With r2SCAN+rVV10, we obtain for CoPt₂Te₄ (C2/m, No. 12) (spin-unpolarized) a volume of 22.6 Å³/atom.
Calculations on GeO₃Y (Cc, No. 9) with r²SCAN yield a volume of 14.1 Å³/atom.
With r2SCAN+U, we obtain for O₆ScTi₃ (Cmmm, No. 65) a volume of 11.5 Å³/atom.
Calculations on Ni₄Pd (R3̄m, No. 166) with r2SCAN+rVV10 yield a volume of 11.5 Å³/atom.
With r²SCAN, we obtain for Sr2ZnSiS5 (Pbca) a volume of 23.1 Å³/atom.
Calculations on ScIn4N5 (P3m1) with r²SCAN yield a volume of 14.8 Å³/atom.
With r²SCAN, we obtain for Ba₅C₂CuO₂ (Pm, No. 6) a volume of 29.1 Å³/atom.
With r²SCAN, we obtain for Ba₂GaSe₃ (P1̄, No. 2) a volume of 34.7 Å³/atom.
Calculations on NbS₃Zr (Cm, No. 8) with r2SCAN+rVV10 yield a volume of 18.9 Å³/atom.
With r2SCAN+rVV10, we obtain for Ir₂O₇Ti (P2₁/c, No. 14) a volume of 10.9 Å³/atom.
Calculations on Cr₂GeTe₃ (P2₁/m, No. 11) with r2SCAN+rVV10 yield a volume of 24.8 Å³/atom.
Calculations on FeMn₂NTi₃ (F4̄3m, No. 216) with r²SCAN yield a volume of 12.5 Å³/atom.
With r2SCAN+rVV10, we obtain for PSe₃Y (Pna2₁, No. 33) a volume of 25.0 Å³/atom.
Calculations on Ni₂O₅Ra₂ (R32, No. 155) with r2SCAN+U yield a volume of 19.5 Å³/atom.
Calculations on Cu₂O₄Sr₃ (P4/mmm, No. 123) with r²SCAN yield a volume of 16.3 Å³/atom.
With r²SCAN, we obtain for In₂SrTe₆W (P1, No. 1) a volume of 36.0 Å³/atom.
Calculations on AgAt (F4̄3m, No. 216) with r2SCAN+rVV10 yield a volume of 37.5 Å³/atom.
Calculations on Cu₃HfO₅ (P1̄, No. 2) with r²SCAN yield a volume of 10.8 Å³/atom.
Calculations on BNi₂Pd₆ (Pmmm, No. 47) with r²SCAN yield a volume of 13.3 Å³/atom.
Calculations on LaMo₃O₁₂Sr₃ (P1̄, No. 2) with r2SCAN+U yield a volume of 13.0 Å³/atom.
With r²SCAN, we obtain for Fe₂HfSi₂ (Pbcm, No. 57) a volume of 13.2 Å³/atom.
With r²SCAN, we obtain for CoRh₂Zr (P4/mmm, No. 123) a volume of 14.9 Å³/atom.
With r²SCAN, we obtain for Sr2FeAuS4 (Pmc21) a volume of 26.0 Å³/atom.
Calculations on N₄WZr₂ (Cm, No. 8) with r²SCAN yield a volume of 12.5 Å³/atom.
With r²SCAN, we obtain for Li₃NbO₄ (C2/m, No. 12) a volume of 9.3 Å³/atom. In the lab, Li3NbO4 (I23) shows a volume of 9.36 Å³/atom (diffraction).
Calculations on BPt₂Ta (P6₂22, No. 180) with r²SCAN yield a volume of 14.6 Å³/atom.
Calculations on O₅Sn₃Te (P2/m, No. 10) with r2SCAN+rVV10 yield a volume of 15.6 Å³/atom.
With r2SCAN+U, we obtain for Ga₄O₁₂Ti₃ (P1, No. 1) (spin-unpolarized) a volume of 11.2 Å³/atom.
With r2SCAN+rVV10, we obtain for KAgCuF6 (C2/c) a volume of 14.1 Å³/atom.
With r²SCAN, we obtain for Ba₂S₅ZnZr (Pnma, No. 62) a volume of 26.5 Å³/atom.
Calculations on Th2ZrNbSb2 (Immm) with r²SCAN yield a volume of 26.2 Å³/atom.
Calculations on Mn3In2Ga2Al2Te12 (Pmm2) with r2SCAN+rVV10 yield a volume of 32.5 Å³/atom.